DFT results

Crystal & Symmetry & Case & Functional & Result & measured \\
\hline
trigonal Cs2PtZn & P-3m1, no. 164 & - & r2SCAN+rVV10 & K0 22 GPa & - \\
9R-SiC & - & - & DFT-HSE06 & volume per atom 10.3 A^3/atom & SiC (P3m1): volume = 10.34 Å³/atom (diffraction) \\
Ba5As3O & I4/mcm & - & r2SCAN+rVV10 & largest atomic magnetic moment 0.26 Bohr magnetons; magnetization 0.00 T; energy gain of the FM state over the most stable alternative spin configuration -5 meV per magnetic atom & - \\
triclinic Ge4Ir4O5 & P-1, no. 2 & - & DFT-r2SCAN & theoretical density 8.73 g/cm3; formation energy ΔEcp relative to the most competing phases 291 meV atom⁻¹; energy of cohesion 5.31 eV/atom; electronic density of states at the Fermi level N(EF) 0.34 per eV per atom & - \\
monoclinic AlRhBr2Cl4 & C2/c, no. 15 & Be incorporated on the Al sublattice & r2SCAN+rVV10, against HSE06's band edges & acceptor level above the VBM 1.19 eV; ionisation energy of the defect's deepest level with respect to the closer band edge 1.19 eV & - \\
triclinic PbGd15O24 & P1, no. 1 & - & DFT-r2SCAN & G 56 GPa; tensile modulus 148 GPa & - \\
triclinic CuAu3Sb4P8F48 & P1, no. 1 & - & HSE06+D3 & net spin moment 0.00 μB/atom & - \\
ScTaN & P4/nmm & - & DFT-r2SCAN & theoretical density 9.69 g/cm3; formation energy ΔEcp relative to the most competing phases 36 meV atom⁻¹; energy of cohesion 7.01 eV/atom; electronic density of states at the Fermi level N(EF) 0.45 per eV per atom & - \\
orthorhombic Mg2ZnO3 & Immm, no. 71 & - & DFT-r2SCAN & electron density-of-states effective mass 0.33 m_e; hole DOS mass 9.06 m_e; m*e along the lightest axis 0.33 m_e; heaviest principal electron mass 0.34 m_e; energy separation between the CBM and the opposite-spin conduction band edge 0.00 eV; minimum splitting between the top two valence bands near the VBM 0.22 eV & - \\
tetragonal CaMgTe2 & I-42d, no. 122 & - & HSE06+D3 & calculated minimum direct band gap 2.43 eV; calculated Eg (with SOC) 2.32 eV; theoretical density 4.20 g/cm3; formation energy ΔEcp relative to the most competing phases 214 meV atom⁻¹ & - \\
hexagonal SrSi4O9(11-20) & P-6c2, no. 188 & - & DFT-r2SCAN & surface energy γ 1.59 J m-2 & - \\
Mo3B4 & Immm & - & DFT-r2SCAN & ΔEf -0.43 eV/atom & - \\